[r2SCAN meta-GGA] Fe2Pt5Ni3 (C2/m), uniaxially strained by +2% along [010]: magnetization M = 1.05 μ_B/atom
[DFT (PBEsol)] VCo4Ga3 (P4/mmm) (remark: doubtful): magnetization M = 0.29 μ_B/atom
[DFT (PBEsol)] CoSnF6 (R-3): magnetization M = 0.38 μ_B/atom
[HSE06 hybrid DFT] CsNpAgS3 (Cmcm): magnetization M = 0.50 μ_B/atom
[B3PW91] double perovskite La2FeCoO6 (R-3), uniaxially strained by -1.5% along [0001]: magnetization M = 0.50 μ_B/atom
[HSE06 hybrid DFT] TaWCo6 (Pmm2), +2% biaxial strain in the (001) plane, other dimensions held (remark: doubtful: the cells may be in different spin or electronic states, so their differences needn't come from the stated change): magnetization M = 1.09 μ_B/atom
[DFT-LDA] VAu2 (Cmcm), uniaxially strained by -4.5% along [100]: magnetization M = 0.00 μ_B/atom
[HSE06 hybrid DFT] CoPtNi2Ag4 (I4mm): magnetization M = 0.53 μ_B/atom
[DFT (PBEsol)] InFeIr2 (P4/mmm), P4/mmm order with 67% unlike pairs: magnetization M = 1.04 μ_B/atom
[DFT (PBEsol)] Heusler Co2MnGa (Fm-3m): magnetization M = 1.02 μ_B/atom; vs lab value: saturation moment per atom 1.018 μB (single crystal, 5 K, SQUID magnetometry)
[DFT (PBEsol)] NbVS2Se2 (P-3m1), ferromagnetic: magnetization M = 0.13 μ_B/atom
[r2SCAN meta-GGA] Hf3Cr2In3 (Immm), ↑↓↑↓ spin stacking of (110) planes: magnetization M = 0.00 μ_B/atom
[HSE06 hybrid DFT] Co6Fe3Al2In (Immm), uniaxial strain ∥ [100]: -2.25%, transverse dimensions constant: magnetization M = 1.38 μ_B/atom
[DFT (PBEsol)] PuCo2 (Fd-3m) (remark: doubtful): magnetization M = 1.10 μ_B/atom
[r2SCAN meta-GGA] Mn3Pt2Pd5 (P4/mmm): magnetization M = 1.42 μ_B/atom
[DFT (PBEsol)] Mn2NiMg3 (P4/mmm), keeping the Mn2NiAl3 lattice: magnetization M = 0.89 μ_B/atom